crystal, space group, case, theory, remark, maximum zone-center phonon frequency (no LO-TO splitting) [cm^-1], measured
CaMgRb2I6, Pm, -, r2SCAN+rVV10, without LO-TO splitting, 235, -
ordered Zr0.5Ti0.5Te2, C2/m, -1.2% uniaxial strain along [100], rVV10, without LO-TO splitting, 230, -
hexagonal SnNi3, -, -2.4% uniaxial strain along [1-100], DFT-r2SCAN, without LO-TO splitting, 279, -
Ca4N2ClI, P-6m2, at 8 GPa, DFT-PBEsol, without LO-TO splitting, 534, -
Cu2Rh, C2/m, -, PET-OMat-S (machine-learned potential), without LO-TO splitting, 250, -
CdBe3Se2Te2, R3m, -, DFT-PBEsol, without LO-TO splitting, 545, -
PdLa2Si3, Pmm2, -, DFT-PBEsol, without LO-TO splitting, 406, -
CsSiSe3, P-1, -, PET-OMat-S+D3(BJ) (machine-learned potential), without LO-TO splitting, 458, -
GaPt4Ge, P4/mmm, -, DFT-PBEsol, without LO-TO splitting, 257, -
GaN, R3m, at 5 GPa, DFT-r2SCAN, without LO-TO splitting, 744, GaN (F-43m) at ambient pressure: highest zone-centre phonon = 552 cm⁻¹
NiRh2Zn3, P4/mmm, -, SevenNet-0 (machine-learned potential), without LO-TO splitting, 220, -
Cu4AgHf, F-43m, -, DFT-HSE06, without LO-TO splitting, 317, -